SrMgAuGa (R3m)
functional: MACE-MPA-0 (machine-learned potential)
formation energy: -0.46 eV/atom

Ag1 Ga1 S1 Se1 (C2/m)
functional: SCAN+rVV10
remark: doubtful: it includes the strain energy of another functional's geometry
formation energy: -0.19 eV/atom

BeMg3Te4 (Cm)
functional: DFT (r2SCAN)
formation energy: -0.87 eV/atom

Ca1 Ge1 Zn1 (P4/nmm)
functional: DFT (PBEsol)
formation energy: -0.53 eV/atom

AgAlTe2 (I-42d)
functional: DFT (LDA)
formation energy: -0.30 eV/atom

Li2 Nb1 O6 P1 (R-3)
functional: optPBE-vdW
formation energy: -2.43 eV/atom

K4 Nb1 O12 Ta3 (Im-3m)
functional: DFT (PBEsol)
formation energy: -2.70 eV/atom

BaMg2Si2 (I4/mmm)
functional: SCAN+rVV10
formation energy: -0.40 eV/atom

Ba1 Cu1 In3 (Pm-3m)
functional: AM05
formation energy: -0.15 eV/atom

C1 Zn1 Zr2 (P63/mmc)
functional: MS2
remark: doubtful: it includes the strain energy of another functional's geometry
formation energy: -0.55 eV/atom

AgAlS2 (P3m1)
functional: r²SCAN-L
formation energy: -0.83 eV/atom

Mo1 Se3 Te3 Zr2 (Cm)
functional: PET-OMat-S (machine-learned potential)
remark: not the ground state; doubtful: it includes the strain energy of another functional's geometry
formation energy: -0.77 eV/atom

Cu3 Sr1 Zn2 (P6/mmm)
functional: PBEsol+SOC
remark: doubtful: it includes the strain energy of another functional's geometry
formation energy: -0.13 eV/atom

NbMo4Pt2Al (P-4m2)
functional: MACE-MPA-0 (machine-learned potential)
formation energy: -0.25 eV/atom

Br2 O2 Pb2 Zn1 (C2/m)
functional: DFT (LDA)
formation energy: -1.37 eV/atom

Li1 Se1 Te1 Y1 (R3m)
functional: DFT (r2SCAN)
formation energy: -1.75 eV/atom

Ba1 O3 Zr1 (R-3c)
functional: DFT (PBEsol)
formation energy: -3.43 eV/atom
measured: Ba1 O3 Zr1 (cubic perovskite, Pm-3m): formation enthalpy = -1780 kJ/mol (powder, 298.15 K, emf third-law analysis combined with binary oxide data)

Cr4 N1 (Cmmm)
functional: SCAN+rVV10
formation energy: 0.07 eV/atom

C2MgN2S2 (P21/c)
functional: DFT (LDA)
remark: doubtful: it includes the strain energy of another functional's geometry
formation energy: -0.18 eV/atom

Nb1 Sb1 W2 (P42/mmc)
functional: SCAN
remark: doubtful: it includes the strain energy of another functional's geometry
formation energy: 0.18 eV/atom

Ta2TiSi2C5 (P3m1)
functional: hybrid DFT (HSE06)
formation energy: -0.10 eV/atom

Pb1 S2 (I4/mcm)
functional: PET-MAD-S 1.6 (machine-learned potential)
formation energy: -0.43 eV/atom

Br1 Ca2 Cu1 O2 (R-3m)
functional: DFT (r2SCAN)
formation energy: -2.36 eV/atom

La1 Mo1 N3 (Cmcm)
functional: mBEEF
formation energy: -1.03 eV/atom